Computed values

Task: estimate the PBE0@PBE result for In2SeS in P-6m2.
Answer: calculated direct gap E_g,dir 1.930 eV

As measured, Zn0.8Mg0.2O (alloy, Fm-3m) has a smallest direct gap of 4.73 eV (film, abstract says band gap).
Task: estimate the HSE06 result for MgZn4O5 in Immm (-1% biaxial strain in the (001) plane).
Answer: calculated direct gap E_g,dir 3.167 eV

Task: estimate the r2SCAN result for CsSbH in C2/m.
Answer: calculated direct gap E_g,dir 0.799 eV

Q: What does HSE06 give for SrPbMo2O8 in I-4 (+0.8% uniaxial strain parallel to [001])?
A: The calculated direct gap E_g,dir is 4.741 eV, the elastic strain energy is 0.140 meV per atom and the uniaxial normal stress (compression negative) is 0.571 GPa.

Q: What does DD-r2SCANH give for ordered AlAs0.8Sb0.2 in I-4 (+1.5% uniaxial strain parallel to [001])?
A: The calculated direct gap E_g,dir is 2.453 eV.

Q: What does PBEsol give for ScAl2Ga2N5 in I-4m2 (+0.5% biaxial strain in the (001) plane)?
A: The calculated direct gap E_g,dir is 2.474 eV.

Experimentally, Se0.5Te0.5 (alloy, P3121) has an optical gap of 0.75 eV (approximate, nominal composition, optical absorption).
Q: What does GLLB-SC give for TeSe in P1 (remark: doubtful: the step to a band edge, which was taken from another method's bands, may not hold here)?
A: The calculated direct gap E_g,dir is 1.472 eV.

Q: What does HSE06 give for ordered Ga0.5Al0.5P0.5As0.5 in Pmm2 (at 3 gigapascals)?
A: The calculated direct gap E_g,dir is 2.125 eV.